Computed values

formula & symmetry & system & measured & theory & remark & result \\
\hline
Mg₂CdGeS₄ & Cm & +2% biaxial strain in the (001) plane & - & rev-vdW-DF2 & - & V/N 19.6 Å3/atom \\
CrNi₃ & Pmmm & - & - & TASK & - & net spin moment 0.90 μB/atom \\
SiAs₂O₇ & P6₃/m & - & - & AK13 & - & m_e* 0.75 m₀ \\
Cd₃Hg₃S₂Se₄ & P3m1 & - & - & DFT (PBEsol) & - & formation enthalpy -0.37 eV per atom \\
C₆H₁₄N₄O₄S₂ & P-1 & - & - & HSE06+D3 & - & computed band-gap energy 3.64 eV \\
tetragonal U₃Si & - & +2.4% biaxial strain in the (100) plane & unstrained U3Si (I4/mcm): a = 6.033, c = 8.69 Å (diffraction); unstrained U3Si (body-centered tetragonal, I4/mcm): density 15.58 g/cm³ (X-ray diffraction) & r2SCAN meta-GGA & - & lattice constant c 8.740 Å; volumetric mass density 15.74 g/cm³; average nearest-neighbor distance ⟨d_NN⟩ 2.881 Å; shortest bond length from Si to its first coordination sphere 2.937 Å; largest Si–ligand distance in the first coordination shell 3.063 Å; out-of-plane strain normal to (100) -1.327 % \\
Rb₂PbCl₄ & C2/m & - & - & DFT (PBEsol) & - & V/N 31.7 Å3/atom \\
Zr₂PbP & P6₃/mmc & -1.5% biaxial strain in the (10-10) plane & - & PET-MAD-S 1.6 (machine-learned potential) & - & V/N 21.8 Å3/atom \\
Ti₂MoPd & P4/mmm & - & - & optB88-vdW & - & electronic density of states near the Fermi level (within about 0.2 eV) 0.664 states/eV per atom; mean Fermi velocity ⟨v_F⟩ 3.168 10⁵ m/s \\
NaAuSe & Cmme & - & - & DFT (PBEsol) & - & bulk elastic modulus 24 GPa \\
LiCaLuF₆ & P3 & - & - & PET-MAD-S 1.6 (machine-learned potential) & without LO-TO splitting & maximum zone-center phonon frequency (no LO-TO splitting) 448 1/cm \\
UPt2 & Cmcm & - & - & DFT (PBEsol) & - & net spin moment 0.35 μB/atom \\